First-principles data

hexagonal KBeSb (space group P-6m2)
functional: HSEsol
volume: 27 Å³ per atom

monoclinic MoWPt10 (space group C2/m)
functional: GGA-PBEsol
volume: 15 Å³ per atom

In2Ga5As7 (space group R3m)
functional: r²SCAN
volume: 24 Å³ per atom

CdO (space group F-43m)
functional: r²SCAN
volume: 17 Å³ per atom
expt.: CdO (Fm-3m): volume = 12.95 Å³/atom (diffraction)

LaZrCo2Si2 (space group P-3m1)
functional: GGA-PBEsol
volume: 17 Å³ per atom

InGaN2 (space group P-4m2), at 10 GPa
functional: GGA-PBEsol
volume: 13 Å³ per atom

orthorhombic Ta3Nb5Au2 (space group Amm2)
functional: N12
volume: 17 Å³ per atom

monoclinic RbK3Zn2As2H2 (space group Pm), uniaxially strained by -3.6% along [001]
functional: DFT-LDA
volume: 24 Å³ per atom

orthorhombic SrCd2AgZn (space group Fmm2)
functional: MACE-MPA-0 (machine-learned potential)
volume: 25 Å³ per atom

orthorhombic Ru2AuAl3 (space group Cmmm)
functional: r²SCAN
volume: 14 Å³ per atom

tetragonal WNi6Zn (space group P4/mmm)
functional: PET-OMat-S (machine-learned potential)
volume: 12 Å³ per atom

cubic VRu2Cd (space group Fm-3m), pressurized to 10 GPa
functional: GGA-PBEsol
volume: 14 Å³ per atom

orthorhombic YBi3O4Se2 (space group Amm2)
functional: r2SCAN+rVV10
volume: 18 Å³ per atom

rhombohedral AuSn2Sb (space group R-3m), biaxially strained by +3% in the (0001) plane
functional: GGA-PBEsol
volume: 25 Å³ per atom

Cd2HgZn2S5 (space group R3m)
functional: GAM
volume: 25 Å³ per atom

tetragonal KLiSe (space group P4/nmm)
functional: GGA-PBEsol
volume: 24 Å³ per atom
expt.: volume = 24.62 Å³/atom (diffraction)